We ran DFT (LDA) on Cu₂CdO₄ [No. 160] and found that its near-Fermi-level density of states (DOS, window half-width ≈ 0.4 eV) is 0.694 states/eV per atom and its ΔE (vs. I41/amd phase) is 92.37 meV/atom.

When Al₂AsP [No. 156] (-1.5% equibiaxial strain in (101̄0)) is calculated with SevenNet-0 (machine-learned potential), the strain energy is 4.283 meV/atom and the average in-plane stress (tensile positive) is -2.064 GPa.

We ran PBE+D3 on BaSnO2 [P4mm] (-2.25% biaxial strain in the (001) plane, other dimensions held) and found that its strain energy is 11.73 meV/atom and its average in-plane stress (tensile positive) is -4.312 GPa.

We ran PW91 on wurtzite indium phosphide [No. 186] and found that its calculated VBM–CBM gap is 0.68 eV. In the lab, InP (P63mc) shows a band gap of 1.42 eV (nanostructure, 300 K, photoluminescence).

We ran DFT-PBEsol on SrInAl₂As [No. 156] and found that its E_f is -0.28 eV per atom.

We ran PBE+U on EuSnGe2P3 [Pmc21] and found that its magnetic moment is 1.02 μB/atom.

When SnGe₃S₄ [No. 6] is calculated with DFT (LDA), the directional harmonic mean hole mass ⟨1/mh*⟩⁻¹ is 0.432 mₑ.

We ran PET-OMat-S (machine-learned potential) on Fe2WMoO8 [P2] and found that its Voigt–Reuss–Hill shear modulus is 46.01 GPa, its modulus of elasticity (Hill average) is 123.5 GPa, its Poisson's ratio from the Hill-averaged bulk and shear moduli is 0.342, its polycrystalline longitudinal sound velocity is 5.586 km/s, its vt (polycrystal) is 2.736 km/s and its elastic-constant Debye temperature TD is 403.1 K.

When lithium thioindate (LiInS₂) [No. 33] (strained +2.25% in shear between [100] and [010]) is calculated with MACE-MPA-0 (machine-learned potential), the strain energy is 0.707 meV/atom and the shear stress component is 0.428 GPa.

When KCu₃S₂ [No. 12] is calculated with HSE03, the calculated VBM–CBM gap is 1.38 eV. In experiments on KCu3S2 (C2/m), the band gap is 1.46 eV (powder, UV-vis absorption).

When YNi₂Si₂ [No. 139] is calculated with DFT (LDA), the near-Fermi-level density of states (DOS, window half-width ≈ 0.2 eV) is 0.606 states/eV per atom.

We ran PW91 on rhombohedral antimony [No. 166] (biaxially strained by +2.25% in the (0001) plane, cell otherwise fixed) (remark: doubtful) and found that its near-Fermi-level density of states (DOS, window half-width ≈ 0.2 eV) is 0.066 states/eV per atom.

We ran SevenNet-l3i5 (machine-learned potential) on ZrGe2SiO8 [Amm2] and found that its E_f is -2.14 eV per atom.

We ran DFT (LDA) on Sr₂HfPbO₆ [No. 38] and found that its lattice constant a is 8.246 angstrom, its b-axis length is 5.844 angstrom, its c is 5.858 angstrom, its crystal density is 7.729 g/cm^3 and its average nearest-neighbor distance is 2.149 angstrom.

We ran DFT (LDA) on Cu₂In₂SSe₃ [No. 5] (+3% equibiaxial strain in (100)) and found that its strain energy is 8.076 meV/atom and its average in-plane stress (tensile positive) is 1.933 GPa.

When Au5Bi [R32] (-0.8% uniaxial strain along [1-100]) is calculated with DFT (LDA), the near-Fermi-level density of states (DOS, window half-width ≈ 0.2 eV) is 0.259 states/eV per atom.

We ran PBE0 on PbSiC₂ [No. 156] and found that its calculated direct band gap is 2.294 eV.

When MoSiC₂ [No. 115] is calculated with DFT (LDA), the near-Fermi-level density of states (DOS, window half-width ≈ 0.2 eV) is 0.673 states/eV per atom and the mean Fermi velocity ⟨vF⟩ is 3.836 10⁵ m/s.

We ran WC on hexagonal close-packed strontium (remark: doubtful) and found that its mean Fermi velocity ⟨vF⟩ is 2.364 10⁵ m/s.

When InGaAlSb₃ [No. 156] (+1% equibiaxial strain in (0001)) is calculated with AM05, the strain energy is 1.583 meV/atom and the average in-plane stress (tensile positive) is 0.997 GPa.

When SiSn [No. 44] (biaxially strained by +2.4% in the (001) plane, cell otherwise fixed) is calculated with GFN1-xTB (tight binding), the strain energy is 13.47 meV/atom and the average in-plane stress (tensile positive) is 3.132 GPa.

When Ruddlesden-Popper strontium orthotitanate (+1.5% equibiaxial strain in (100)) is calculated with rigid-ion Morse (force field), the atomic volume is 14.1 Å³ per atom. Experiment gives unstrained Sr2TiO4 (I4/mmm) a volume of 13.58 Å³/atom (diffraction).

When Mo₃Al [No. 71] (strained +4.5% in shear between [010] and [001]) is calculated with rSCAN, the near-Fermi-level density of states (DOS, window half-width ≈ 0.2 eV) is 0.723 states/eV per atom and the mean Fermi velocity ⟨vF⟩ is 3.881 10⁵ m/s.

When lutetium tantalate (LuTaO₄) [No. 119] is calculated with DFT (LDA), the E_f is -3.64 eV per atom.